* tetragonal HgAg2SiTe4 (No. 121): r²SCANh net magnetic moment μ 0.00 μ_B/atom
* cubic SnNiSe (100) (No. 198), non-spin-polarized: r²SCAN+rVV10 WF 4.53 eV
* LaBiMgSiO6 (R3): DFT-r2SCAN net magnetic moment μ 0.00 μ_B/atom
* LaCrTeO6 (P-31c): r²SCAN+U (remark: without scattering by spins) lattice thermal conductivity along the a axis at 300 K from the Boltzmann transport equation with r2SCAN+U 8.62 W/(m·K), b-axis κ_L at 300 K from the phonon BTE with r2SCAN+U 8.62 W/(m·K), c-axis lattice thermal conductivity at 300 K from the Boltzmann transport equation with r2SCAN+U 6.27 W/(m·K), r2SCAN+U Boltzmann-transport lattice thermal conductivity κ_l along the highest-κ direction at 300 K 8.62 W/(m·K), average lattice thermal conductivity of the isotopically pure crystal at 300 K (BTE, r2SCAN+U) 7.89 W/(m·K)
* monoclinic Ga2Y6O (No. 14): DFT-r2SCAN net magnetic moment μ 0.44 μ_B/atom
* monoclinic Pr2BC2 (013) (No. 12): DFT-r2SCAN WF 3.29 eV
* tetragonal ordered CuIn1.5Ga0.5 (No. 115): DFT-r2SCAN net magnetic moment μ 0.00 μ_B/atom
* magnetite (ferroferric oxide): DFT-r2SCAN highest magnetic moment on any atom 3.62 μ_B, saturation magnetization 0.64 T, magnitude of the spin polarisation P at the Fermi energy 100 %, E(lowest non-FM order) − E(FM) -241 meV per magnetic atom [lab value: ordered moment = 4 μB (powder, for Fe, 298 K, A (tetrahedral) site, room temperature uncertain), saturation magnetisation = 0.603 T (inverse spinel, saturation)]
* KTl5O3 (P31m): DFT-HSE06 assured n-type complexity factor calculated with the HSE06 hybrid functional 1.1, assured conduction-band density of states effective mass at the HSE06 level 0.25 m₀, smallest HSE06 direct gap between the first and second conduction bands near the band edge (up to 5 eV) 0.78 eV, average effective mass of the heavier carrier (HSE06) 0.67 m₀
* tetragonal Al11Cu5Li16 (No. 115): DFT-r2SCAN modulus of elasticity in shear 43 GPa, modulus of elasticity in tension 102 GPa
* cubic Co13Ti16 (No. 217): DFT-r2SCAN net magnetic moment μ 0.00 μ_B/atom
* monoclinic aluminum orthoborate (No. 15): DFT-r2SCAN K_0 233 GPa [lab value: AlBO3 (R-3c): bulk modulus = 207.2 GPa (synchrotron powder XRD in a diamond anvil cell at room temperature)]